Calculated properties

At the DFT-r2SCAN level, AgZnGaSe$_3$ in Cm, no. 8 shows a calculated electronic band gap of 0.5 eV.
At the r2SCAN+rVV10 level, Zn$_2$Sn$_2$SbAs$_3$ in C2, no. 5 shows a volumetric mass density of 5.61 g/cc, an E$_{compound}$ − E$_{competing}$ phases of 14 meV atom⁻¹ and a cohesive energy per atom of 2.96 eV/atom.
According to r2SCAN, with faces that a learned potential relaxed and DFT didn't, Sc$_2$MgHf in P4/mmm, no. 123 has a 5 nm particle formation energy from slabs optimized with a machine learning potential rather than DFT of 0.238 eV/atom.
As measured, NbSe2 (R3m) has a volume of 21.62 Å³/atom (diffraction). At the rev-vdW-DF2 level, 3R-NbSe$_2$ shows a cell volume per atom of 22 Å³ per atom.
In experiments on CoSbS (P213), the density is 7.08 g/cm³ (ullmannite type, 298 K, high-pressure modification, X-ray density). In experiments on CoSbS (Pbca), the band gap is 0.69 eV (thermal gap from high-temperature resistivity, Arrhenius fit of resistivity). In experiments on CoSbS (pararammelsbergite type, Pbca), the band gap is 0.5 eV (thermal gap, from data above 600 K, resistivity vs temperature). At the r2SCANh level, CoSbS in P2$_1$3, no. 198 shows a calculated min. direct gap of 1.60 eV, a calculated E$_g$ (with SOC) of 1.35 eV, a volumetric mass density of 7.16 g/cc and an E$_{compound}$ − E$_{competing}$ phases of 168 meV atom⁻¹.
At the r2SCAN+rVV10 level, sodalite-type Ca$_4$Al$_6$O$_{13}$ shows a compression modulus of 103 GPa.
According to DFT-r2SCAN, Zr$_2$CoCuSn$_2$ in P3m1, no. 156 has a G-modulus of 69 GPa and a Young's modulus E of 173 GPa.
At the r2SCANh level, NaCu11(PO4)4 in Cm (no spin) shows a calculated electronic band gap of 1.8 eV.
At the DFT-r2SCAN level, FeNi$_4$ in Cmmm, no. 65 shows a G-modulus of 106 GPa and a Young's modulus E of 273 GPa.
At the HSEsol level, Cd$_8$Al$_8$Sb$_7$AsTe$_8$ in P1, no. 1 shows a calculated electronic band gap of 1.7 eV.
According to DFT-HSE06, K$_2$ZnTiO$_4$ in Pca2$_1$, no. 29 has a calculated min. direct gap of 5.41 eV, a volumetric mass density of 3.30 g/cc and an E$_{compound}$ − E$_{competing}$ phases of 0 meV atom⁻¹.
According to DFT-r2SCAN, Bi$_5$Ir$_2$O$_{12}$ in C2/m, no. 12 has a G-modulus of 48 GPa and a Young's modulus E of 128 GPa.
At the DFT-HSE06 level, Zr$_3$Te$_2$S$_4$ in P3m1, no. 156 shows a calculated min. direct gap of 0.37 eV, a calculated E$_g$ (with SOC) of 0.00 eV, a volumetric mass density of 4.28 g/cc and an E$_{compound}$ − E$_{competing}$ phases of 13 meV atom⁻¹.
At the DFT-r2SCAN level, Y4Pd12P in Im-3m shows a cell volume per atom of 17 Å³ per atom.
According to DFT-r2SCAN, the (102) facet of Cu$_3$AsTe$_4$ in I$\bar{4}$2m, no. 121 has an E$_{surf}$ of 0.3 J/m².
According to r2SCAN+rVV10, LiAcBi in P4/nmm, no. 129 has a G-modulus of 28 GPa and a Young's modulus E of 69 GPa.